crystal & symmetry & system & functional & calculated band gap [eV] & lab value \\
\hline
ZnCdS$_2$ & No. 156 & ε$_{biax}$ = +0.5% in the (0001) plane & WC & 1.24 & - \\
ZnMgO$_2$ & No. 187 & [0001] axis strained uniaxially by +1.6% & r2SCAN & 1.84 & ZnMgO2 (alloy, P63mc): band gap = 4.5 eV (film) \\
Mo$_2$WN$_3$ & No. 36 & at 10 GPa & PBEsol & 0.00 & - \\
AlGaInSb$_3$ & No. 44 & - & HSE06@PBE & 0.88 & - \\
InSbSTe2 & - & sheet & HSE06 & 0.97 & - \\
Ge4S3Se5 & C2 & -1% biaxial strain in the (001) plane & PBE0@PBE & 3.44 & - \\
W$_3$MoS$_2$Se$_6$ & - & two-dimensional crystal, biaxial in-plane strain ε = -1% & r2SCAN+rVV10 & 1.74 & - \\
Al$_2$CoRu & No. 123 & under +4.5% shear between [110] and [001] & LAK & 0.00 & - \\